compound	symmetry	system	method	remark	result	experimental value
orthorhombic GaScY2N4	#47	-	DFT (PBEsol)	-	calculated Eg 0.39 eV	-
Ni2Te	Cmcm	+1.5% biaxial strain in the (010) plane	r2SCAN+rVV10	-	lowest zone-center optical phonon frequency (negative if imaginary) 78.92 cm^-1	-
tetragonal AgLiB2O4	#82	-	DFT (PBEsol)	-	atomic volume 8.4 A^3/atom	-
RbZnSb	P63/mmc	on the lattice of KZnSb	HSE06 hybrid DFT	-	calculated direct gap Eg,dir 1.333 eV	-
V6Mo3MnCr2	Cmmm	+1.2% uniaxial strain along [010]	r2SCAN meta-GGA	-	a 4.166 Å; unit-cell parameter b 12.76 Å; c-axis length 5.957 Å; ρ 7.888 g cm⁻³; average distance from each atom to its closest neighbor 2.541 Å; shortest Mn nearest-neighbour distance 2.520 Å	-
trigonal MgRaPH	#156	-	mTASK	-	calculated direct gap Eg,dir 3.878 eV	-
orthorhombic Ni2Si	#59	using the Ni2Ge cell parameters	r2SCAN meta-GGA	-	electron-phonon resistivity at 300 K 17.3 μΩ·cm	unstrained Ni2Si (orthorhombic, Pnma): resistivity = 25 μΩ cm (approximate)
monoclinic La4N2S3	#15	-	optB88-vdW	-	calculated direct gap Eg,dir 1.710 eV	-
InAl5Sb6	R3	-	r2SCAN0	-	calculated direct gap Eg,dir 2.248 eV	-
rhombohedral SnSrTe2	#166	-	PET-OMat-S (machine-learned potential)	-	Voigt–Reuss–Hill shear modulus 21.17 GPa; polycrystalline Young's modulus (Hill) 52.91 GPa; elastic stiffness constant C11 59.83 GPa; elastic stiffness constant C12 16.97 GPa; elastic stiffness constant C13 26.66 GPa; elastic stiffness constant C33 57.32 GPa	-
MgPtPd2	P4/mmm	+2% biaxial strain in the (001) plane, other dimensions held	HSE12s	-	lowest zone-center optical phonon frequency (negative if imaginary) 109.0 cm^-1	-
trigonal GaBNP	#156	-	rev-vdW-DF2	-	atomic volume 11.9 A^3/atom	-
AlPO2S2	P1	-	WC	-	me* 0.89 m0	-
chalcostibite CuSbS2	-	+3.6% strain along the [100] axis, no transverse cell relaxation	DFT (PBEsol)	without LO-TO splitting	highest phonon wavenumber at q = 0 (without LO–TO splitting) 329 cm^-1	CuSbS2 (chalcostibite, Pnma): highest zone-centre phonon = 335 cm⁻¹ (film, Raman)
trigonal ZnCdMgO3	#156	-	r2SCAN meta-GGA	-	a 3.317 Å; c-axis length 8.348 Å; ρ 5.220 g cm⁻³; average distance from each atom to its closest neighbor 1.997 Å; shortest Cd nearest-neighbour distance 2.164 Å; longest Cd–neighbour distance in the first coordination sphere 2.203 Å	-
rhombohedral ZnCuNiSr	#160	-	r2SCAN+rVV10	-	atomic volume 19.6 A^3/atom	-